First-principles data

Al2CS in P-4m2, +6.75% shear strain between [001] and [110] / HSE06 hybrid DFT / calculated electronic band gap 0.97 eV
Ti3MoCuNi intermetallic in I4/mmm, no. 139, +2% (110) biaxial strain, out-of-plane dimension fixed / DFT (PBEsol) / DOS near EF (about ±0.4 eV) 1.123 states/eV per atom / strain energy 11.63 meV/atom / direction-averaged in-plane stress σip (positive for tension) 6.228 GPa
B12AsP in R3m / r2SCAN meta-GGA / theoretical density 3.113 g/cm3 / mean nearest-neighbour (NN) spacing 1.775 Å / cell parameter a 6.057 Å / unit-cell edge length c 11.87 Å / average distance between P and its 3 nearest neighbours 1.929 Å / average distance between As and its 3 nearest neighbours 1.980 Å
L10 iron platinum in P4/mmm, no. 123 / r2SCAN meta-GGA / magnetic moment 1.78 μB/atom; vs experiment: net moment 1.7 μB/atom
3R-niobium diselenide, +0.5% isotropic strain within the (0001) plane / GFN1-xTB (tight binding) (remark: doubtful: it relaxed to a cell whose proportions differ from the given one's by over 8%) / lowest ω_opt(Γ) (< 0 if imaginary) 91.34 cm^-1
PbZn3S4 in P-43m, on the lattice of HgZn3S4 / r2SCAN meta-GGA / calculated smallest direct gap 2.003 eV
hafnium tin antimonide Hf2SnSb3 in P-4m2, no. 115 / rev-vdW-DF2 / formation enthalpy -0.38 eV atom⁻¹
barium aluminum gallium oxide BaAlGaO4 in Cc, no. 9 / AK13 / me* 0.57 mₑ
Pb2Sn2SeSTe2 in P2/m / DFT-LDA / volume per atom 28.1 Å^3/atom
Sc2SbTe in P4/mmm, no. 123 / PET-OMat-S (machine-learned potential) / volume per atom 25.5 Å^3/atom
potassium rhodium sulfide KRhS2 in R-3m, no. 166 / r2SCAN meta-GGA (remark: doubtful: the gap is so narrow that the bands may be inverted) / hole effective mass (harmonic mean over directions) 1.454 mₑ
omega-phase zirconium / EAM (force field) / volume per atom 23.4 Å^3/atom; vs experiment: Zr (Im-3m): volume 23.72 Å³/atom (diffraction)
ZnSiP2 in Pna21 / r2SCAN meta-GGA / static dielectric constant 11.1; vs experiment: ZnSiP2 (I-42d): static permittivity 11.2
ordered ZnSn0.5Si0.5P2 in I-4, no. 82 / DFT-LDA / volume per atom 19.9 Å^3/atom
hafnium tin niobium selenide Hf2SnNbSe8 in P3m1, no. 156 / r2SCAN+rVV10 / theoretical density 6.723 g/cm3 / mean nearest-neighbour (NN) spacing 2.662 Å / cell parameter a 3.712 Å / unit-cell edge length c 24.85 Å / mean Nb-site bond distance (CN = 6) 2.646 Å
Ta2Mo in Cmcm / DFT (PBEsol) (remark: without LO-TO splitting) / highest Γ-point phonon frequency 224 cm^-1